{"compound": "Sr₂ZrPbO₆", "space_group": "Amm2", "method": "r²SCAN+rVV10", "volume [Å3/atom]": 15}
{"compound": "AgLiTa₂O₆", "space_group": "Cmmm", "method": "MACE-MPA-0+D3(BJ) (machine-learned potential)", "ΔEf [eV atom⁻¹]": -2.5}
{"compound": "Pb₂CaI₆", "space_group": "P3m1", "method": "GGA-PBEsol", "remark": "doubtful: it includes the strain energy of another functional's geometry", "ΔEf [eV atom⁻¹]": -1.2}
{"compound": "CaF2-type nickel disilicide", "system": "+1.5% biaxial strain in the (111) plane", "method": "GGA-PBE", "calculated E_gap [eV]": 0.0}
{"compound": "Ga₆SbBi₅", "space_group": "Cm", "system": "-4.5% uniaxial strain along [010]", "method": "GGA-PBEsol", "a-axis length [Å]": 14.85, "lattice parameter b [Å]": 4.256, "unit cell dimension c [Å]": 12.84, "ρ [g/cc]": 7.193, "avg. NN distance rNN [Å]": 2.689, "minimum first-shell distance around Bi [Å]": 2.703}
{"compound": "Gd2NClI2", "space_group": "P-4m2", "method": "GGA-PBEsol", "volume [Å3/atom]": 26}
{"compound": "WReS2Se2", "space_group": "P-6m2", "system": "+1.6% biaxial strain in the (11-20) plane, other dimensions held", "method": "PBE+D3(BJ)", "calculated E_gap [eV]": 0.0}
{"compound": "MoVP₂I₂", "space_group": "P-6m2", "system": "at 1.5 GPa", "method": "rev-vdW-DF2", "(V − V0)/V0 [%]": -4.412}
{"compound": "lanthanum zirconate pyrochlore", "system": "-2.4% uniaxial strain along [001]", "method": "GGA-PBEsol", "calculated E_gap [eV]": 3.7}
{"compound": "CdIn₂HfO₄", "space_group": "P-3m1", "method": "PBE+D3(BJ)", "ρ [g/cc]": 6.861, "avg. NN distance rNN [Å]": 2.093, "a-axis length [Å]": 3.280, "unit cell dimension c [Å]": 15.18, "average Hf-site bond length (6 nearest neighbors) [Å]": 2.119}
{"compound": "MoRe₂O₉", "space_group": "P4/mmm", "method": "GGA-PBE", "density of states within about 0.4 eV of the Fermi energy [states/eV per atom]": 0.173}
{"compound": "nichromite (nickel chromite)", "system": "+3% biaxial strain in the (001) plane", "method": "MACE-MPA-0 (machine-learned potential)", "volume [Å3/atom]": 11, "experiment": "unstrained NiCr2O4 (Fd-3m): volume 10.24 Å³/atom (302 K, diffraction)"}
{"compound": "CdZn₂S₃", "space_group": "R3", "system": "+2% biaxial strain in the (0001) plane", "method": "PET-MAD-S 1.6 (machine-learned potential)", "E(ε) − E(0) [meV atom⁻¹]": 5.994, "half-trace of the in-plane stress tensor (compression negative) [GPa]": 2.262}
{"compound": "lead (Pb)", "space_group": "I4₁/amd", "method": "PET-OMat-S (machine-learned potential)", "volume [Å3/atom]": 33, "experiment": "Pb (Fm-3m): volume 30.33 Å³/atom (diffraction)"}
{"compound": "Pt₂GeSi", "space_group": "Pmc2₁", "system": "+0.8% uniaxial strain along [100]", "method": "GGA-PBEsol", "calculated E_gap [eV]": 0.0}
{"compound": "TiSiCSn", "space_group": "Pmm2", "method": "rSCAN", "remark": "doubtful: it includes the strain energy of another functional's geometry", "ΔEf [eV atom⁻¹]": 0.4}